Simulation summary

Al$_{2}$GaN$_{3}$ (space group P6$_{3}$mc, hexagonal) was studied in HSE, where its calculated band gap E$_{g}$ equals 4.58 eV. Experimentally, Al2GaN3 (alloy, P63mc) has a band gap of 4.87 eV (film, optical transmittance and reflectance).

Within GGA-PBEsol, wurtzite boron phosphide is found to have a calculated band gap E$_{g}$ of 0.83 eV. Experimentally, BP (F-43m) has a band gap of 2.0 eV (300 K).

Within HSE, CuSe$_{2}$V (space group P6$_{3}$mc, hexagonal) is found to have a calculated band gap E$_{g}$ of 0.57 eV.

Ca$_{2}$Cl$_{2}$HgO$_{2}$ (space group C2/m, monoclinic) was studied in HSE, where its calculated band gap E$_{g}$ equals 4.94 eV.

GaAl3InBAs6 (space group Cm) was studied in GW (G₀W₀@HSE06), where its calculated band gap E$_{g}$ equals 1.23 eV.

Within r2SCAN0, ordered Si$_{0.5}$Ge$_{0.5}$O$_{2}$ (space group Cc, monoclinic) (+1.6% biaxial strain in the (001) plane, other dimensions held) is found to have a calculated band gap E$_{g}$ of 7.76 eV.

AlO$_{6}$Pb$_{2}$Ta (space group P4/mmm, tetragonal) was studied in HSE, where its calculated band gap E$_{g}$ equals 2.55 eV.

Within HISS, VF2Cl2 (space group P2/c) (at 4.5 GPa) is found to have a calculated band gap E$_{g}$ of 2.58 eV.

Within HSE, Si$_{2}$W$_{2}$Zr (space group P4/mbm, tetragonal) is found to have a calculated band gap E$_{g}$ of 0.00 eV.

Within r²SCAN, GaBNSb (space group P3m1) (+3.6% biaxial strain in the (0001) plane) is found to have a calculated band gap E$_{g}$ of 0.00 eV.

InNi$_{2}$Sc (space group Fm$\bar{3}$m, cubic) was studied in TM, where its calculated band gap E$_{g}$ equals 0.00 eV.

As$_{2}$In$_{3}$Sb (space group Imm2, orthorhombic) was studied in HISS, where its calculated band gap E$_{g}$ equals 0.47 eV.

Within DFT-LDA, chalcopyrite zinc germanium arsenide (space group I$\bar{4}$2d, tetragonal) is found to have a calculated band gap E$_{g}$ of 0.28 eV. In experiments on it, the band gap is 1.15 eV.

AlReSn (space group I4mm, tetragonal) was studied in HSE, where its calculated band gap E$_{g}$ equals 0.96 eV.

Within r2SCAN-L, Al$_{2}$CuTi$_{3}$ (space group P3m1, trigonal) is found to have a calculated band gap E$_{g}$ of 0.00 eV.

CsNa$_{2}$NbO$_{4}$ (space group I$\bar{4}$2m, tetragonal) (on the lattice of Na2TlNbO4) was studied in DFT-LDA, where its calculated band gap E$_{g}$ equals 3.97 eV.

rock-salt magnesium oxide was studied in GW (G₀W₀@LDA), where its calculated band gap E$_{g}$ equals 7.51 eV. Experimentally, it has a band gap of 7.8 eV (direct).

Cd$_{2}$MgSe$_{2}$Te (space group Imm2, orthorhombic) was studied in vdW-DF-C09, where its calculated band gap E$_{g}$ equals 1.04 eV.

h-BN (space group P63/mmc) (+4.5% shear strain between [1-100] and [0001]) was studied in HSE, where its calculated band gap E$_{g}$ equals 5.51 eV. As measured, unstrained BN (hexagonal, P63/mmc) has a band gap of 6.0 eV.

HKO (space group P2$_{1}$, monoclinic) was studied in HSE, where its calculated band gap E$_{g}$ equals 5.67 eV.

Within HSE, CuMgSc (space group P$\bar{6}$2m, hexagonal) (on the lattice of MgScRh) is found to have a calculated band gap E$_{g}$ of 0.00 eV.

Within HISS+SOC, ordered Hf$_{0.25}$Zr$_{0.75}$S$_{0.25}$Te$_{1.75}$ (space group P3m1, trigonal) is found to have a calculated band gap E$_{g}$ of 0.00 eV.

SnPbGe2Si8 (space group P1) was studied in LAK, where its calculated band gap E$_{g}$ equals 0.68 eV.

Within vdW-DF3-opt2, Cd$_{2}$GeTe$_{4}$ (space group I$\bar{4}$, tetragonal) is found to have a calculated band gap E$_{g}$ of 0.33 eV.

ordered Zr$_{0.75}$Ti$_{0.25}$S$_{2}$ (space group R$\bar{3}$m, rhombohedral) was studied in HISS+SOC, where its calculated band gap E$_{g}$ equals 1.63 eV.

Mg$_{2}$N$_{6}$SrZr$_{3}$ (space group C2/m, monoclinic) was studied in M06-SX, where its calculated band gap E$_{g}$ equals 2.06 eV.

Within HSE, wurtzite cadmium sulfide (space group P6$_{3}$mc, hexagonal) (-2% uniaxial strain along [0001]) is found to have a calculated band gap E$_{g}$ of 2.24 eV. When unstrained CdS (P63mc) is measured, the band gap is 2.42 eV (bulk).

scheelite calcium tungstate (+1.5% biaxial strain in the (001) plane, other dimensions held) was studied in v2-sregTM, where its calculated band gap E$_{g}$ equals 4.34 eV.

Within GGA-PBEsol, FeGa2S4 (space group P-42m) (on the lattice of FeGa2Se4) is found to have a calculated band gap E$_{g}$ of 0.00 eV.

Within r2SCAN+SOC, Al$_{2}$PtRu (space group Pmmm, orthorhombic) is found to have a calculated band gap E$_{g}$ of 0.00 eV.

Cd8SeTe7 (space group P-42m) was studied in evGW0@r2SCAN, where its calculated band gap E$_{g}$ equals 1.66 eV.

Within TPSS, HgNi (space group Pm-3m) (-2.25% biaxial strain in the (001) plane) is found to have a calculated band gap E$_{g}$ of 0.00 eV.